Comparing methods with experiment: volume

C3H12BN (R3m)
- calculated, rVV10: 7.618 Å³/atom
- calculated, HSE06+D3(BJ): 7.571 Å³/atom
- calculated, r2SCAN+rVV10: 7.61 Å³/atom
- calculated, SCAN+rVV10: 7.402 Å³/atom
- calculated, r2SCAN+D3(BJ): 7.646 Å³/atom
- measured: 8.25 Å³/atom (150 K, diffraction)

C4H9Br2NO2 (P212121)
- calculated, r2SCAN+rVV10: 11.58 Å³/atom
- measured: 11.99 Å³/atom (153 K, diffraction)

CsSmGeSe4 (P212121)
- calculated, DFT-PBE: 33.17 Å³/atom
- calculated, DFT-PBEsol: 30.72 Å³/atom
- calculated, PBE0: 32.54 Å³/atom
- calculated, DFT (LDA): 29.17 Å³/atom
- calculated, DFT-HSE06: 32.6 Å³/atom
- measured: 31.04 Å³/atom (298 K, diffraction)

ErGa3 (Pm-3m)
- calculated, DFT-PBE: 19.2 Å³/atom
- calculated, DFT-PBEsol: 18.05 Å³/atom
- calculated, AM05+U: 18.1 Å³/atom
- calculated, MACE-MPA-0 (machine-learned potential): 19.21 Å³/atom
- calculated, DFT-r2SCAN: 18.57 Å³/atom
- measured: 18.67 Å³/atom (diffraction)

NaMg4(AsO4)3 (I-42d)
- calculated, r2SCAN+rVV10: 11 Å³/atom
- calculated, DFT-r2SCAN: 11.11 Å³/atom
- measured: 11.18 Å³/atom (293 K, diffraction)

tetragonal YPO4
- calculated, DFT-PBE: 12.27 Å³/atom
- calculated, DFT (LDA): 11.5 Å³/atom
- calculated, PBE0: 11.95 Å³/atom
- calculated, DFT-r2SCAN: 11.97 Å³/atom
- calculated, DFT-HSE06: 11.96 Å³/atom
- measured: 11.87 Å³/atom (diffraction)
- measured: 11.90 Å³/atom (diffraction)
- measured: 11.94 Å³/atom (diffraction)

beta-Mn-type Mo3Co2N
- calculated, DFT-r2SCAN: 12.18 Å³/atom
- measured: 12.34 Å³/atom (diffraction)

K2Li14Zr3O14 (Immm)
- calculated, DFT-r2SCAN: 10.64 Å³/atom
- measured: 10.60 Å³/atom (diffraction)

CsLaCdTe3 (Cmcm)
- calculated, HSEsol: 39.2 Å³/atom
- calculated, DFT-HSE06: 41.24 Å³/atom
- calculated, PET-OMat-S (machine-learned potential): 41.97 Å³/atom
- calculated, DFT-r2SCAN: 41.01 Å³/atom
- calculated, DFT-PBE: 41.89 Å³/atom
- measured: 39.28 Å³/atom (293 K, diffraction)

MnC10O2N8H8 (P-1)
- calculated, r2SCAN+rVV10: 10.63 Å³/atom
- measured: 11.47 Å³/atom (293 K, diffraction)

LiCo6Ge6 (P6/mmm)
- calculated, DFT-PBE: 13.01 Å³/atom
- calculated, DFT-r2SCAN: 12.61 Å³/atom
- calculated, DFT-PBEsol: 12.48 Å³/atom
- calculated, MACE-MPA-0 (machine-learned potential): 13.02 Å³/atom
- measured: 13.12 Å³/atom (diffraction)

NaSmP4O12 (P21/c)
- calculated, DFT-r2SCAN: 12.89 Å³/atom
- measured: 12.88 Å³/atom (293 K, diffraction)